Calculated properties

crystal; space group; case; measured; theory; remark; result
Co4NiCu2; R3m; -; -; MACE-MPA-0 (machine-learned potential); -; minimum optical phonon frequency ω_min at the Γ point (imaginary modes negative) 61.11 cm^-1
ordered Cd0.5Zn0.5S0.5Se0.5(110) surface; Pmn2_1; 14.0 Å slab; -; PET-OMAD-S (machine-learned potential); -; surface energy γ 0.36 J m⁻²
intermetallic Ta2Cr(001) surface; I4/mmm; 19.3 Å slab; -; HISS; -; density of states N(E) averaged over approximately E_F ± 0.2 eV 0.602 states/eV per atom
intermetallic Au8AgZn6; R-3; -; -; PBEsol; without LO-TO splitting; top zone-centre optical mode 207 cm^-1
intermetallic ScPdAuZn(110) surface; F-43m; 11.3 Å slab; -; LDA; doubtful: it includes the strain energy of another functional's geometry; surface energy γ 1.69 J m⁻²
Zn3SSe2(010) surface; Cc; 5.9 Å slab; -; HSE06; -; electron affinity 3.30 eV
ε-MoO3; -; Ru_Mo, site fraction 1/8; undoped MoO3 (orthorhombic, Pnma): band gap 3.03 eV (powder, UV-vis diffuse reflectance); HISS; -; "calculated widest band gap in the vicinity of the Fermi level 2.977 eV; calculated E_gap (HOMO-LUMO) 2.977 eV; total spin moment per cell 2 μ_B; largest single-site spin moment (m_max) 0.803 μ_B"
Ba4Cd2AsP3; Cm; -; -; HSE06; -; mean atomic volume 31.2 Å^3/atom